Calculated properties

DFT (PBEsol) run on tin disulfide (SnS2) [#227], (001) slab, 10.3 Å film finished: ionization energy = 5.99 eV [measured: SnS2 (2H polytype, hexagonal layered, P-3m1): ionisation energy = 6.44 eV (single crystal, (001) face, 300 K, XPS valence band and secondary electron cut-off)]
DFT (PBEsol) run on Ga2AlP2As [Cm], (010) surface, 5.9 Å film finished: ionization energy = 5.37 eV
HSE06@PBE run on (0001)-oriented ilmenite-type magnesium metagermanate surface [#148], 4.6 Å film finished: ionization energy = 6.41 eV
DFT (LDA) run on orthorhombic germanium selenide, sheet, 3 layers finished: ionization energy = 4.45 eV [measured: GeSe (orthorhombic (GeS-type, Pnma)): ionisation energy = 5.47 eV (photoemission)]
DFT (PBE) run on cadmium antimonide (CdSb) [#61], (001) slab, 13.1 Å film finished: ionization energy = 4.43 eV
rev-vdW-DF2 run on Ga2SeS, neutral Se vacancy in a sheet, 36-atom cell (remark: doubtful) finished: ionization energy = 5.96 eV
DFT (PBEsol) run on (010)-oriented Sb4S3Te3 surface [#12], 6.1 Å film finished: ionization energy = 4.49 eV
DFT (r2SCAN) run on (11-20)-oriented CdMgTe2 surface [#156], 7.0 Å film finished: ionization energy = 5.90 eV
hybrid DFT (HSE06) run on ScInN2 [P4/mmm], (110) surface, 9.1 Å film finished: ionization energy = 4.25 eV
DFT (PBEsol) run on SrHfO3 [Pnma], (100) surface, 8.6 Å film finished: ionization energy = 5.87 eV
DFT (PBEsol) run on HZO (HfZrO4) [#4], (100) slab, 15.1 Å film finished: ionization energy = 7.28 eV
PBE0@PBE run on (110)-oriented zincblende SiGe surface, 15.7 Å film, hydrogen-capped finished: ionization energy = 5.10 eV